As measured, SrTa2O6 (phase not stated) has a static permittivity of 110. r²SCAN gives SrTa2O6 (Pnma) a static ε_r of 46.3.
r²SCAN predicts that LaAlN2 (01-12) (P3121) has a surface energy γ of 1.69 J/m^2.
r2SCAN+rVV10 predicts that Ta7Te4Se9 (P1) has a ΔE_f of -0.76 eV per atom.
r2SCAN+rVV10 gives CaCdPd2Sn4O12 (Pmmm) a ΔE_f of -1.77 eV per atom.
PBEsol ΔSCF, scaled to measurement gives CsYSiS4 (P212121) an estimated E_abs (Ce³⁺, lowest 4f→5d) of 2.96 eV.
r²SCAN gives Li7AsO2 (210) (Fd-3m) (remark: perhaps lowered by a distortion) a surface energy γ of 0.45 J/m^2.
r²SCAN gives Li7AlNb2O10 (01-1) (P-1) a surface energy γ of 0.84 J/m^2.
derived from a search for surface states (r2SCAN+rVV10) gives Mg2ZnTe3 (Imm2) (remark: may differ on a face or cut of like energy) a surface-to-bulk band gap ratio (semilocal DFT) of 100 %.
r2SCANh predicts that Ti15Sn4WO40 (P1) has a ΔE_f of -2.96 eV per atom.
When AlN (2H, P63mc) is measured, the density is 3.26 g/cm³. When AlN (P63mc) is measured, the cohesive energy is 267.8 kcal/mol. r²SCAN predicts that AlN (Fm-3m) has a density ρ of 4.14 g/cm^3, an energy above the convex hull of competing phases of 169 meV per atom and an E_coh per atom of 5.65 eV per atom.
HSE06, as a correction to r2SCAN+rVV10 gives the (001) surface of HfRe2N6 (C2/m) an IP (HSE06, most stable facet) of 6.85 eV and an electron affinity (EA) from the HSE06 hybrid functional of 5.54 eV.
HSE gives As2O5 (C2/c) a calculated min. direct gap of 3.90 eV and a calculated band gap with SOC of 3.89 eV.